crystal  space group  case  functional  remark  result  lab value
HfTl2Ga  #69  -  PET-MAD-S 1.6 (machine-learned potential)  -  modulus of rigidity (Hill average) 33.95 GPa; Young's modulus E in the Hill approximation 88.52 GPa; C11 124.4 GPa; C12 82.22 GPa; C13 39.49 GPa; C33 115.0 GPa  -
CdCoOS(101) slab  #129  10.2 Å slab  r2SCAN meta-GGA  -  surface energy 0.31 J/m²  -
SrAuBi  #216  -  BLYP  -  DOS within ~0.4 eV of E_F 0.200 states/eV per atom  -
NiWO4  P2/c  As substituting for W, 12.5% As  DFT (PBEsol)  not the ground state  total spin moment m_s of the cell 15.06 μ_B; max. atomic spin moment m_s 1.483 μ_B  -
rock-salt AgBr  Fm-3m  I substituting for Br, 1 in 16  MN12-L  -  calculated largest gap near E_F 0.980 eV; calculated energy gap between occupied and unoccupied states 0.980 eV  undoped AgBr (Fm-3m): band gap = 2.5 eV (powder, UV-vis diffuse reflectance)
Zr2NbBi(110) slab  #123  7.8 Å slab  r2SCAN meta-GGA  -  surface energy 1.31 J/m²  -
BeZnS2(11-20) slab  #8  5.4 Å slab  WC  doubtful: it includes the strain energy of another functional's geometry  surface energy 0.73 J/m²  -
Nb8Rh(110) slab  #139  6.8 Å slab  TM  -  E_vac − E_F 4.68 eV  -
AuAgSn2  #11  -  sX-LDA  -  calculated band gap E_g 0.00 eV  -
HfPdSi  #62  In-on-Si substitution, 1-in-8 replacement  r2SCAN meta-GGA  -  calculated energy gap between occupied and unoccupied states 0.000 eV  -
Ni6AlTe2  #8  neutral vacancy on the Te sublattice (8-fold site), 36-atom cell, μ_i = μ_i(pure element)  DFT (PBEsol)  -  formation energy 2.44 eV  -
FeCo6Ga5(010) slab  #65  18.1 Å slab  HSE06 hybrid DFT  doubtful: the cells may be in different spin or electronic states, so their differences needn't come from the stated change  DOS within ~0.2 eV of E_F 0.252 states/eV per atom; spin polarization near the Fermi level -5.59 %; max. atomic spin moment m_s 3.270 μ_B  -
BaAl2Se4  #66  -  r2SCAN meta-GGA  -  modulus of rigidity (Hill average) 18.11 GPa; Young's modulus E in the Hill approximation 45.45 GPa; Poisson's ratio ν_H in the Hill approximation 0.255; isotropic aggregate V_P 3.656 km/s; polycrystalline shear wave velocity 2.098 km/s; θ_D from elastic constants 225.2 K  -
IrNi3Se8  #164  2D form, 3-layer slab  HSE06+D3(BJ)  -  E_vac − E_F 5.41 eV  -
Ca2MnSbO6  #12  -  r2SCAN+rVV10  not the ground state  calculated largest gap near E_F 0.652 eV; calculated energy gap between occupied and unoccupied states 0.652 eV  -
rock-salt ScAs  Fm-3m  -  SOGGA  -  volume 19.7 Å3/atom  volume = 20.39 Å³/atom (diffraction)
Pb2SSe  #6  -  HSE06 hybrid DFT  -  calculated largest gap near E_F 0.766 eV; calculated energy gap between occupied and unoccupied states 0.766 eV  PbS0.5Se0.5 (alloy, Fm-3m): band gap = 0.33 eV (300 K)
Mn2AuC(11-20) slab  #166  5.8 Å slab  HSE03  doubtful: it includes the strain energy of another functional's geometry  surface energy 1.63 J/m²  -
CaTi2O4  #63  -  PBEsol+DMFT  -  maximum PM-phase persistent d-shell moment 0.214 μ_B; maximum equal-time d-shell moment 1.335 μ_B  -
BaBe2N2  #140  neutral interstitial Be, 30 atoms/cell  HSE06 hybrid DFT  -  calculated largest gap near E_F 0.484 eV; calculated energy gap between occupied and unoccupied states 0.000 eV  -
GdLa2O3(10-10) slab  #164  9.2 Å slab  DFT (PBEsol)  -  magnetic moment 1.19 Bohr magnetons per atom  -
Y3Sc2  #166  -  r2SCAN meta-GGA  -  cell length a 3.496 Å; cell length c 42.17 Å  -
NiTeO4  #74  neutral Li at an interstitial site, 24 atoms/cell  TASK  not the ground state; doubtful: the moment doesn't fit the electron count, so bands are partly filled on this k-mesh  total spin moment m_s of the cell 8.75 μ_B; max. atomic spin moment m_s 1.670 μ_B  -
ZnTiO3(010) slab  #36  13.7 Å slab  HSE06 hybrid DFT  -  surface energy 0.46 J/m²  -
GdCuS2(110) slab  #14  9.3 Å slab  r2SCAN meta-GGA  -  IP 4.75 eV  -
MgCd6Se6Te  #160  neutral interstitial Te, 42 atoms/cell  HSE06 hybrid DFT  -  calculated largest gap near E_F 1.259 eV; calculated energy gap between occupied and unoccupied states 1.259 eV  -
TiTa2WN4  #156  -  r2SCAN meta-GGA  -  ΔH_f -1.19 eV/atom  -
Cs2NaVO4(010) slab  #11  6.1 Å slab  HSE06 hybrid DFT  -  conduction band minimum below the vacuum level 0.82 eV  -
AuRhO2  P63/mmc  (10-10) surface, 5.3 Å film  HSE06 hybrid DFT  -  IP 5.31 eV  -
Ti2NbAl5  I4/mmm  In substituting for Al (next to 8 Al and 4 Nb), 1 in 25  r2SCAN meta-GGA  -  substitutional energy 0.91 eV  -
Rb2SbF5  #63  -  DFT (PBEsol)  -  m_e* 1.06 m_0  -
La5GaTe8  #82  neutral vacancy on the Te sublattice (site 1 of 2), 28 atoms/cell  DFT (PBEsol)  -  average nearest-neighbor outward relaxation at the defect site 0.020 Å; maximum host-atom displacement 0.464 Å  -